Calculated properties

* TaNbTe8 [P422]: DFT-PBEsol min. optical phonon freq. at Γ (imag. as negative) 50.20 cm-1
* CdZrO2Br2 [P4mm], under an applied pressure of 1 GPa: PBE+D3(BJ) (remark: doubtful) hole effective mass m_h* harmonically averaged over directions 1.554 m0
* rutile hafnium oxide: DFT-PBE cell volume per atom 12.5 Å³ per atom; vs expt.: HfO2 (P21/c): volume = 11.53 Å³/atom (diffraction)
* MgAg [R-3m]: r2SCAN+rVV10 density of states within about 0.2 eV of the Fermi energy 0.292 states/eV per atom, average band velocity magnitude at E_F 11.94 10⁵ m/s
* φ-AgIn2 [I4/mcm], +3.6% (100) biaxial strain: DFT-PBEsol density of states within about 0.2 eV of the Fermi energy 0.370 states/eV per atom, direction-averaged in-plane stress σ_ip (positive for tension) 2.615 GPa
* IrCoNi2Si4 [Pm], -1.5% (001) biaxial strain: DFT-PBE computed electronic band gap 0.00 eV
* GeSi3O8 [Immm]: DFT (r2SCAN) computed E_g^dir 4.171 eV
* MnCoPtNi5 [Pmmm]: PET-OMat-S (machine-learned potential) min. optical phonon freq. at Γ (imag. as negative) 112.7 cm-1
* Dy2Ni2Sn [P4/mbm]: DFT-PBE cell volume per atom 19.8 Å³ per atom
* Pb2B2O5 [P-1]: MACE-MPA-0 (machine-learned potential) formation energy from the elements -2.05 eV per atom
* CaZn2Sb2 [P-3m1], +1.5% biaxial strain in the (0001) plane: PET-MAD-S 1.6 (machine-learned potential) cell volume per atom 26.0 Å³ per atom; vs expt.: unstrained CaZn2Sb2 (P-3m1): volume = 25.50 Å³/atom (diffraction)
* Ti2NbN3 [C2/m], C2/m configuration, 50% heteroatomic pairs: DFT (LDA) a 15.58 Å, unit cell dimension b 2.999 Å, lattice constant c 5.197 Å, density 6.685 g cm⁻³, average nearest-neighbor distance ⟨d_NN⟩ 2.098 Å, β (conventional cell) 109.4 degrees
* Nd2PdO4 [I4/mmm]: DFT (r2SCAN) (remark: doubtful: it includes the strain energy of another functional's geometry) formation energy from the elements -2.48 eV per atom
* Ba2PbTiO6 [Fm-3m]: DFT-PBEsol computed electronic band gap 1.14 eV
* AlSb [P63/mmc], at 0.5 GPa: DFT-PBE density 5.222 g cm⁻³, average nearest-neighbor distance ⟨d_NN⟩ 2.872 Å, minimum pair distance r_min around Al sites 2.872 Å; vs expt.: AlSb (F-43m) at ambient pressure: density = 4.26 g/cm³ (300 K)
* MgZnSi2As4 [I-4]: HSE06@PBE computed electronic band gap 1.80 eV